Computed values

| Compound | Symmetry | System | Functional | Result | observed |
|---|---|---|---|---|---|
| Al3AsBi3In | R3m, rhombohedral | - | rMS-RPBEl | density of states within about 0.2 eV of the Fermi level 0.050 states/eV per atom | - |
| GePb3Sn2 | P3m1, trigonal | - | WC | density of states within about 0.2 eV of the Fermi level 0.199 states/eV per atom | - |
| AlC2GeTi4 | P-6m2, hexagonal | - | WC | density of states within about 0.2 eV of the Fermi level 0.393 states/eV per atom | - |
| Ba2CoGa | R3m, rhombohedral | - | LDA | density of states within about 0.2 eV of the Fermi level 1.116 states/eV per atom | - |
| HfMo2Pt2Ti3 | I4mm, tetragonal | - | PBEsol | density of states within about 0.2 eV of the Fermi level 0.658 states/eV per atom | - |
| Si2Sr | P-3m1, trigonal | - | WC | density of states within about 0.2 eV of the Fermi level 0.208 states/eV per atom; mean Fermi velocity 6.266 10⁵ m/s | - |
| Co4GeSi | P4/mmm, tetragonal | - | r2SCAN | density of states within about 0.2 eV of the Fermi level 1.003 states/eV per atom; spin polarisation near the Fermi level -76.50 %; largest spin moment on one atom 0.760 μB | - |
| MnP-type PW | Pnma, orthorhombic | - | r2SCAN | density of states within about 0.2 eV of the Fermi level 0.365 states/eV per atom | - |
| AgCu4Pt4Ti | Pmmm, orthorhombic | at 5 gigapascals | PBEsol | density of states within about 0.2 eV of the Fermi level 0.501 states/eV per atom | - |
| SiTa | Pnma, orthorhombic | - | LDA | density of states within about 0.2 eV of the Fermi level 0.524 states/eV per atom | - |
| AlIn2Mg | I-4m2, tetragonal | - | r2SCAN | density of states within about 0.2 eV of the Fermi level 0.374 states/eV per atom; mean Fermi velocity 13.16 10⁵ m/s | - |
| TaNi5 | F-43m | +2.4% uniaxial strain along [111] | HSE06 | density of states within about 0.2 eV of the Fermi level 0.451 states/eV per atom; energy relative to the unstrained cell 4.612 meV/atom; uniaxial stress, positive in tension 6.132 GPa | - |
| D019 Fe3Sn | P63/mmc, hexagonal | -0.5% [1-100] uniaxial strain | BLYP | density of states within about 0.2 eV of the Fermi level 0.620 states/eV per atom; spin polarisation near the Fermi level -8.59 %; largest spin moment on one atom 2.378 μB | unstrained Fe3Sn (P63/mmc): ordered moment 2.27 μB (single crystal, for Fe, 2 K, SQUID saturation magnetisation per Fe) |
| TiV3 | P4/nmm | - | r2SCAN | density of states within about 0.2 eV of the Fermi level 1.619 states/eV per atom | - |
| MgHf2Sn | P4/mmm | - | HSE12s | density of states within about 0.2 eV of the Fermi level 0.627 states/eV per atom; mean Fermi velocity 5.114 10⁵ m/s | - |
| LiSi | P3m1 | - | HSE06+D3(BJ) | density of states within about 0.2 eV of the Fermi level 0.060 states/eV per atom | - |